| Crystal | Space group | System | measured | Method | Remark | Effective mass of electrons [m0] |
|---|---|---|---|---|---|---|
| LaLiCdAs₂ | P3m1 | -0.75% biaxial strain in the (0001) plane | - | WC | - | 0.40 |
| Rb₂SnCl₄I₂ | I4/mmm | - | - | DFT (PBEsol) | - | 0.36 |
| Sr₂Ti₃O₈ | C2/m | - | - | DFT (PBEsol) | doubtful | 2.07 |
| Y₂SiO₅ | Pnma | - | - | r2SCAN meta-GGA | - | 0.52 |
| RbF | R3m | - | - | r2SCAN meta-GGA | - | 0.49 |
| Cs₆TaNbTe₈ | P4̄3m | - | - | DFT (PBEsol) | - | 0.81 |
| Rb₃SbSeTe₃ | R3m | - | - | rSCAN | - | 0.60 |
| Kr | Fm3̄m | +3% biaxial strain in the (111) plane | unstrained Kr (solid, Fm-3m): electron mass 0.5 m_e (from Wannier series of methyl iodide impurity, impurity absorption spectra) | r2SCAN+D3(BJ) | - | 0.48 |
| Na₂TeF₆ | P3̄1m | P-31m order with 33% unlike pairs | - | MS2 | - | 3.01 |
| cubic CdSe | F4̄3m | +2.25% uniaxial strain along [111], other dimensions held | CdSe (F-43m): electron mass 0.119 m_e (film, doped, 10.5 nm, 4.2 K, cyclotron resonance) | GLLB-SC | - | 0.09 |
| GaAl₅P₅As | P3m1 | -3.6% biaxial strain in the (0001) plane, other dimensions held | - | MS2 | - | 0.32 |
| Pb₃Ti₂SnO₉ | Cm | - | - | AM05 | doubtful | 1.34 |
| La2AgAuO4 | P-1 | +2% uniaxial strain along [010], other dimensions held | - | DFT (PBEsol) | - | 0.56 |
| Sr₂CuGaO₃S | P4/nmm | +5.4% shear strain between [001] and [110] | - | DFT (PBEsol) | - | 0.26 |
| K₄WO₅ | I4 | +1% biaxial strain in the (110) plane | - | DFT (PBEsol) | - | 0.70 |
| C₂₂H₁₀Cl₄N₂ | P1̄ | at 2 GPa | - | SOGGA | - | 1.51 |
| BaAgSeF | P4/nmm | - | - | DFT (PBEsol) | - | 0.28 |
| Sr₅N₂Se₂ | C2/m | +1.5% biaxial strain in the (001) plane | - | DFT (PBEsol) | - | 0.23 |
| SrB₂S₄ | R3̄ | +3% biaxial strain in the (0001) plane, other dimensions held | - | HSE06 hybrid DFT | doubtful | 1.38 |
| Li₂CdSiSe₄ | I4̄2m | - | - | r2SCAN meta-GGA | - | 0.21 |
| cubic CaSiO₃ perovskite | - | -1.5% uniaxial strain along [001] | - | TASK | - | 0.46 |
| GeSi5 | C222 | +1.5% biaxial strain in the (001) plane | - | rSCAN | - | 0.27 |
| SrHfPb₂O₆ | F4̄3m | - | - | HSE06 hybrid DFT | - | 0.37 |
| NaMg₂AlSeS₃ | Cm | -1% biaxial strain in the (010) plane | - | r2SCAN meta-GGA | - | 0.28 |
| GeSiO₄ | P4̄2₁m | +1.6% biaxial strain in the (001) plane, other dimensions held | - | AM05 | - | 0.34 |
| ilmenite-type ZnTiO₃ | R3̄ | -0.5% uniaxial strain along [0001] | - | r2SCAN meta-GGA | - | 3.22 |
| Au₂CdSnS₄ | Pmn2₁ | on the lattice of Au2CdGeS4 | - | r2SCAN meta-GGA | - | 0.44 |
| Sn2H2Cl4 | P21/c | at 0.5 GPa | - | TM | - | 1.42 |
| PbGeSi₄N₈ | I4̄ | +4.5% shear strain between [100] and [001] | - | mBJ | - | 0.46 |
| Be₂Si₂P₃Sb | C2 | - | - | GLLB-SC | - | 0.29 |
| ZnP₂ | Pna2₁ | - | - | LAK | - | 0.51 |
| CsNaZn₂P₂ | P4mm | - | - | PBEsol+SOC | - | 0.11 |